Calculated properties

CN3Ti8 (C222), at 12 GPa / r2SCAN+rVV10 / electronic density of states near the Fermi level (within about 0.4 eV): 0.440 states/eV per atom
Mo2N7W5 (P-6m2), uniaxial strain ε = +1% along [0001] / r2SCAN meta-GGA / electronic density of states near the Fermi level (within about 0.4 eV): 0.516 states/eV per atom / strain energy per atom: 1.486 meV per atom / axial stress under uniaxial loading (tensile positive): 4.790 GPa
AlCo7Mo3Nb2 (R3m) / DFT (PBEsol) / electronic density of states near the Fermi level (within about 0.4 eV): 1.192 states/eV per atom / near-EF spin polarization: -1.35 %
C3Ta2V (P-3m1) / DFT (PBEsol) / electronic density of states near the Fermi level (within about 0.4 eV): 0.391 states/eV per atom
VPtS2Se2 (P-3m1), +1.6% biaxial strain in the (0001) plane / vdW-DF-cx / electronic density of states near the Fermi level (within about 0.4 eV): 0.488 states/eV per atom / near-EF spin polarization: 73.14 % / maximum atom-resolved spin moment: 1.359 Bohr magnetons
Mo3Se8Ti (Imm2) / r2SCAN+rVV10 / electronic density of states near the Fermi level (within about 0.4 eV): 0.327 states/eV per atom
MgRuSn4 (I4/mcm), (001) plane strained biaxially by +2.4%, remaining dimensions unchanged / r2SCAN meta-GGA (remark: doubtful) / electronic density of states near the Fermi level (within about 0.4 eV): 0.255 states/eV per atom
Al3C5Ta3 (P6_3/mmc), at 5 GPa / r2SCAN meta-GGA / electronic density of states near the Fermi level (within about 0.4 eV): 0.235 states/eV per atom
Ba2TaSnO6 (P4/mmm), +1.5% biaxial strain in the (001) plane / DFT (PBE) / electronic density of states near the Fermi level (within about 0.4 eV): 0.165 states/eV per atom
MoO9Se2 (Cmmm) / r2SCAN meta-GGA (remark: doubtful) / electronic density of states near the Fermi level (within about 0.4 eV): 0.212 states/eV per atom
CoSn8Y2 (P4/mmm) / DFT-LDA / electronic density of states near the Fermi level (within about 0.4 eV): 0.550 states/eV per atom
Al3Ba2LaO9 (P-3m1) / revPBE (remark: doubtful) / electronic density of states near the Fermi level (within about 0.4 eV): 0.546 states/eV per atom
Mn3Ni9Ga4 (P4/mmm), -1.6% biaxial strain in the (001) plane / DFT (PBE) / electronic density of states near the Fermi level (within about 0.4 eV): 0.596 states/eV per atom / near-EF spin polarization: -17.10 % / maximum atom-resolved spin moment: 3.344 Bohr magnetons / strain energy per atom: 2.736 meV per atom / mean in-plane normal stress in the tension-positive convention: -2.202 GPa
Fe6Ge6Nb (P6/mmm) / vdW-DF-cx / electronic density of states near the Fermi level (within about 0.4 eV): 0.959 states/eV per atom / near-EF spin polarization: -40.65 % / maximum atom-resolved spin moment: 1.327 Bohr magnetons [experiment: ordered moment = 2.05 μB (for Fe, 2 K, powder neutron diffraction)]
Co4Fe2MnNi5 (Pmmm) / DFT (PBEsol) / electronic density of states near the Fermi level (within about 0.4 eV): 1.042 states/eV per atom / near-EF spin polarization: -15.79 % / maximum atom-resolved spin moment: 2.688 Bohr magnetons
PdAu2In3 (Cmmm), -2% biaxial strain in the (100) plane / r2SCAN meta-GGA (remark: doubtful) / electronic density of states near the Fermi level (within about 0.4 eV): 0.350 states/eV per atom / strain energy per atom: 6.089 meV per atom